{"compound": "Cs₂KLa₃Se₆", "space_group": "C2/m, No. 12", "method": "PBEsol", "θ_D^el [K]": 200.3, "hole effective mass m_h* harmonically averaged over directions [m0]": 0.537}
{"compound": "Bi₂O₂S (bismuth oxysulfide)", "space_group": "Pnnm, No. 58", "method": "HSE06", "lattice constant a [Å]": 3.914, "unit cell dimension b [Å]": 11.93, "unit-cell edge length c [Å]": 3.833, "mass per unit volume [g/cm^3]": 8.945, "mean nearest-neighbor separation [Å]": 2.350, "shortest bond length from S to its first coordination sphere [Å]": 2.983, "observed": "a = 3.874 Å (X-ray diffraction, on the paper's own axes)"}
{"compound": "MgZnGeS₄", "space_group": "I4̄, No. 82", "system": "-1.2% uniaxial strain parallel to [110]", "method": "r2SCAN+SOC", "V/N [A^3/atom]": 21.7}
{"compound": "HfThBr8", "space_group": "I-4m2", "method": "PET-MAD-S 1.6 (machine-learned potential)", "ΔH_f [eV atom⁻¹]": -1.84}